At the PET-OMat-S+D3(BJ) (machine-learned potential) level, B1 CaO ([110] axis strained uniaxially by -1.5%) (remark: without LO-TO splitting) shows a highest zone-center phonon of 288 cm-1. Experimentally, unstrained CaO (Fm-3m) has a highest zone-centre phonon of 311 cm⁻¹. At the PBEsol level, Al2RhTi [#99] (remark: without LO-TO splitting) shows a highest zone-center phonon of 340 cm-1. At the HSE12 level, CsLiTeCl6 [P312] shows a computed band gap of 4.17 eV. At the PBEsol level, TeO2 [P212121] (remark: doubtful) shows a lattice constant a of 4.294 Å. In experiments on it, a = 4.343 Å (single crystal, 296 K, single-crystal X-ray diffraction, on the paper's own axes). At the HSE06 level, Heusler InPd2Sc shows a density of states within about 0.2 eV of the Fermi level of 0.394 states/eV per atom and a mean Fermi velocity of 8.243 10⁵ m/s. At the r2SCAN+SOC level, GaRhPdTi [#119] shows a formation energy of -0.81 eV/atom. At the r2SCAN-L level, NbTaAl2Se8 [#71] shows a volume of 23.3 Å³/atom. According to WC, InO [I4/mmm] has a computed smallest direct gap of 0.528 eV. According to MACE-MPA-0 (machine-learned potential), Sr2CuSn3 [Cm] has a lowest optical phonon at the zone centre (negative if imaginary) of 55.01 cm⁻¹. At the HSE06 level, ZnS [P3m1] (+2% biaxial strain in the (10-10) plane, other dimensions held) shows a computed smallest direct gap of 3.050 eV, an energy relative to the unstrained cell of 8.420 meV/atom and a mean in-plane stress, positive in tension of 3.236 GPa. In experiments on unstrained ZnS (β, zincblende, F-43m), the band gap is 3.84 eV. According to CHGNet 0.3.0 (machine-learned potential), tetragonal YC2 [#139] (remark: without LO-TO splitting) has a highest zone-center phonon of 1598 cm-1. At the rVV10 level, VNaOCl4 [#5] (constrained to the NaTaOCl4 lattice) (remark: without LO-TO splitting) shows a highest zone-center phonon of 887 cm-1. At the PBEsol level, W2V [#139] ([001], [110] shear strain component = +3%) shows a density of states within about 0.2 eV of the Fermi level of 0.449 states/eV per atom, a mean Fermi velocity of 6.909 10⁵ m/s, an energy relative to the unstrained cell of 4.425 meV/atom and a shear stress of 3.080 GPa. According to HSE06, Au2RuY3 [#123] has a computed band gap of 0.00 eV. At the HSE06 level, AgYTe2 [#12] shows a computed band gap of 1.24 eV. According to r²SCAN, Pt4Mg3YSb4 [#215] has a density of 9.148 g/cm³, a mean distance to the nearest neighbour of 2.743 Å, a lattice constant a of 6.378 Å, a mean distance from Mg to its 4 nearest neighbours of 2.744 Å and a mean distance from Y to its 4 nearest neighbours of 2.818 Å. At the HSE06 level, SrMg2Sn2 [I4/mmm] (+2.4% uniaxial strain along [110]) shows a volume of 28.5 Å³/atom. According to PET-MAD-S 1.6 (machine-learned potential), GaAlIn2S4 [#121] (remark: without LO-TO splitting) has a highest zone-center phonon of 460 cm-1. At the PET-OMAD-S (machine-learned potential) level, AgCd2AlTe4 [I-42m] (remark: without LO-TO splitting) shows a highest zone-center phonon of 299 cm-1. According to HSE06, ordered Mg0.75Hg0.25O [#187] has a density of 5.408 g/cm³, a mean distance to the nearest neighbour of 2.060 Å, a lattice constant a of 3.631 Å, a lattice constant c of 9.075 Å and a mean distance from the Hg site to its 5 nearest neighbours of 2.259 Å. At the rVV10 level, Ge3Ga3Sb3SeS2 [#157] shows a bulk modulus of 33 GPa. According to optPBE-vdW, CdZnBe2Se4 [#6] has a volume of 21.8 Å³/atom. According to HSE06, Mo2AlCsO8 [#164] has a lattice constant a of 5.561 Å, a lattice constant c of 8.356 Å, a density of 3.559 g/cm³ and a mean distance to the nearest neighbour of 1.886 Å. Measurements on it find a = 5.551, c = 8.037 Å. According to r²SCAN, Sn3Ba4GeO12 [#1] (remark: doubtful: the cell and its end members may not have kept one structure) has an energy of mixing from BaGeO3 and BaSnO3 in the P212121 structure of 12.70 meV/atom.